Nb2WO7 in I-4m2 was studied in r²SCAN (remark: the magnetic order is undecided), where its maximum local moment m_max equals 0.54 μB, its net magnetization equals 0.11 T, its unsigned degree of spin polarisation at EF equals 27 % and its min(E_non-FM) − EFM equals 1.5 meV per magnetic atom. FLi3MnO3 in Pmmm, orthorhombic was studied in r2SCAN+U, where its maximum local moment m_max equals 2.60 μB, its net magnetization equals 0.00 T and its min(E_non-FM) − EFM equals -40.9 meV per magnetic atom. As2CoCsRu in I-4m2, tetragonal was studied in r²SCAN, where its maximum local moment m_max equals 0.81 μB, its net magnetization equals 0.00 T, its unsigned degree of spin polarisation at EF equals 0.0 % and its min(E_non-FM) − EFM equals -17 meV per magnetic atom. Within r2SCAN+U, NiAl2O4 (nickel aluminum oxide) in Imma, orthorhombic is found to have a maximum local moment m_max of 1.67 μB, a net magnetization of 0.00 T and a min(E_non-FM) − EFM of -7 meV per magnetic atom. Within r2SCAN+rVV10, NaTe3Zr3 in P63/m, hexagonal is found to have a maximum local moment m_max of 0.97 μB, a net magnetization of 0.00 T, an unsigned degree of spin polarisation at EF of 0.0 % and a min(E_non-FM) − EFM of -7 meV per magnetic atom. Li3O3V in R3m, rhombohedral was studied in r²SCAN, where its maximum local moment m_max equals 1.45 μB and its net magnetization equals 0.00 T. Within r2SCAN+rVV10, SbZr in Cmcm, orthorhombic (remark: the magnetic order is undecided) is found to have a maximum local moment m_max of 0.06 μB, a net magnetization of 0.02 T, an unsigned degree of spin polarisation at EF of 23 % and a min(E_non-FM) − EFM of 0.0 meV per magnetic atom. Within r²SCAN, F6NbZn in Fm-3m, cubic (remark: the magnetic order is undecided) is found to have a maximum local moment m_max of 0.48 μB, a net magnetization of 0.00 T and a min(E_non-FM) − EFM of 0.0 meV per magnetic atom. Within r²SCAN, CoF4Li in Cmmm, orthorhombic is found to have a maximum local moment m_max of 3.04 μB, a net magnetization of 0.00 T and a min(E_non-FM) − EFM of -4 meV per magnetic atom. Experiment gives CoF4Li (P21/c) an ordered moment of 3.62 μB (for Co, at 2 K, by neutron diffraction, on a powder). NiTe (nickel(II) telluride) in P4/nmm, tetragonal was studied in r2SCAN+rVV10, where its maximum local moment m_max equals 0.47 μB, its net magnetization equals 0.00 T, its unsigned degree of spin polarisation at EF equals 0.0 % and its min(E_non-FM) − EFM equals -9 meV per magnetic atom. Within r2SCAN+U, double perovskite Ba2CoMoO6 is found to have a maximum local moment m_max of 2.64 μB, a net magnetization of 0.00 T and a min(E_non-FM) − EFM of -9 meV per magnetic atom. Experiment gives it an ordered moment of 2 μB (for Co, 4 K, neutron diffraction). cubic niobium stannide was studied in r²SCAN (remark: the magnetic order is undecided), where its maximum local moment m_max equals 0.10 μB, its net magnetization equals 0.08 T, its unsigned degree of spin polarisation at EF equals 19 % and its min(E_non-FM) − EFM equals 2 meV per magnetic atom. Within r2SCAN+U, CoMnO3 in R-3, rhombohedral is found to have a maximum local moment m_max of 2.58 μB, a net magnetization of 0.00 T and a min(E_non-FM) − EFM of -52 meV per magnetic atom. In the lab, it shows a saturation magnetisation of 0.161 T (ilmenite, 298 K). Within GGA-PBEsol, CoTe2 in Pnnm is found to have a maximum local moment m_max of 0.19 μB, a net magnetization of 0.04 T and an unsigned degree of spin polarisation at EF of 6 %. Within r²SCAN, Li2MnWO6 in R3 is found to have a maximum local moment m_max of 2.39 μB, a net magnetization of 0.00 T and a min(E_non-FM) − EFM of -7 meV per magnetic atom. Within r²SCAN, Fe4ScSi4Zr in P4/mmm, tetragonal is found to have a maximum local moment m_max of 2.53 μB, a net magnetization of 0.81 T, an unsigned degree of spin polarisation at EF of 20 % and a min(E_non-FM) − EFM of 9.7 meV per magnetic atom. Ga4Ti5 in P63/mcm, hexagonal was studied in r²SCAN (remark: the magnetic order is undecided), where its maximum local moment m_max equals 0.65 μB, its net magnetization equals 0.20 T, its unsigned degree of spin polarisation at EF equals 0.0 % and its min(E_non-FM) − EFM equals 0.0 meV per magnetic atom. Within r2SCAN+rVV10, S3SeV in P-1, triclinic is found to have a maximum local moment m_max of 1.04 μB, a net magnetization of 0.00 T and a min(E_non-FM) − EFM of -108 meV per magnetic atom. BeMnF4 in I-42m was studied in r2SCAN+U, where its maximum local moment m_max equals 4.33 μB, its net magnetization equals 0.00 T and its min(E_non-FM) − EFM equals -10 meV per magnetic atom. Within r²SCAN, CuPSe3 in R-3, rhombohedral (remark: the magnetic order is undecided) is found to have a maximum local moment m_max of 0.27 μB, a net magnetization of 0.00 T, an unsigned degree of spin polarisation at EF of 0.0 % and a min(E_non-FM) − EFM of 0.0 meV per magnetic atom. Within r²SCAN, Ni2MnGa in I4/mmm is found to have a maximum local moment m_max of 3.62 μB, a net magnetization of 1.15 T, an unsigned degree of spin polarisation at EF of 2 % and a min(E_non-FM) − EFM of 60 meV per magnetic atom. When Ni2MnGa (Heusler, Fm-3m) is measured, the saturation magnetisation is 0.603 T (290 K). When Ni2MnGa (phase not stated) is measured, the ordered moment is 2.8 μB (for Mn, 100 K, polarised neutron diffraction). Within r²SCAN, Ru3ScSi2 in P6/mmm, hexagonal (remark: the magnetic order is undecided) is found to have a maximum local moment m_max of 0.35 μB, a net magnetization of 0.12 T, an unsigned degree of spin polarisation at EF of 18 % and a min(E_non-FM) − EFM of 4 meV per magnetic atom. LaBeB in P-6m2 was studied in r²SCAN, where its maximum local moment m_max equals 0.16 μB, its net magnetization equals 0.03 T, its unsigned degree of spin polarisation at EF equals 52 % and its min(E_non-FM) − EFM equals 27 meV per magnetic atom. Within r2SCAN+rVV10, Bi2MnTe4 (manganese bismuth telluride) in R-3m, rhombohedral is found to have a maximum local moment m_max of 4.47 μB, a net magnetization of 0.00 T and a min(E_non-FM) − EFM of -2 meV per magnetic atom. Experimentally, Bi2MnTe4 (R-3m) has an ordered moment of 4.04 μB (for Mn, 10 K, neutron powder diffraction). InNi3PbS2 in R-3m, rhombohedral was studied in r²SCAN, where its maximum local moment m_max equals 0.26 μB, its net magnetization equals 0.08 T, its unsigned degree of spin polarisation at EF equals 36 % and its min(E_non-FM) − EFM equals 6 meV per magnetic atom. Within optB86b-vdW, Cl2CuHg2 in P-4m2, tetragonal is found to have a maximum local moment m_max of 0.23 μB, a net magnetization of 0.03 T, an unsigned degree of spin polarisation at EF of 67 % and a min(E_non-FM) − EFM of 10 meV per magnetic atom. Within r2SCAN+U, F4Na2Ni in Pbam, orthorhombic (remark: the magnetic order is undecided) is found to have a maximum local moment m_max of 1.74 μB, a net magnetization of 0.00 T and a min(E_non-FM) − EFM of -0.2 meV per magnetic atom. B6Eu3Rh8 in Fmmm, orthorhombic was studied in r²SCAN, where its maximum local moment m_max equals 6.71 μB, its net magnetization equals 1.01 T, its unsigned degree of spin polarisation at EF equals 55 % and its min(E_non-FM) − EFM equals 7 meV per magnetic atom. Within r²SCAN, CrS3Y in Pnma, orthorhombic is found to have a maximum local moment m_max of 2.68 μB, a net magnetization of 0.00 T and a min(E_non-FM) − EFM of -9 meV per magnetic atom. Cd4ScZr3 in I4/mmm, tetragonal was studied in r²SCAN (remark: the magnetic order is undecided), where its maximum local moment m_max equals 0.49 μB, its net magnetization equals 0.00 T, its unsigned degree of spin polarisation at EF equals 0.0 % and its min(E_non-FM) − EFM equals -3 meV per magnetic atom. perovskite potassium nickel trifluoride was studied in r2SCAN+U, where its maximum local moment m_max equals 1.74 μB, its net magnetization equals 0.00 T and its min(E_non-FM) − EFM equals -72 meV per magnetic atom. Experimentally, KNiF3 (Pm-3m) has an ordered moment of 1.9 μB (perovskite, for Ni, neutron diffraction). Within r2SCAN+D4, Ti3H5Se8 in P-1 (remark: the magnetic order is undecided) is found to have a maximum local moment m_max of 0.26 μB, a net magnetization of 0.03 T, an unsigned degree of spin polarisation at EF of 48 % and a min(E_non-FM) − EFM of 2 meV per magnetic atom.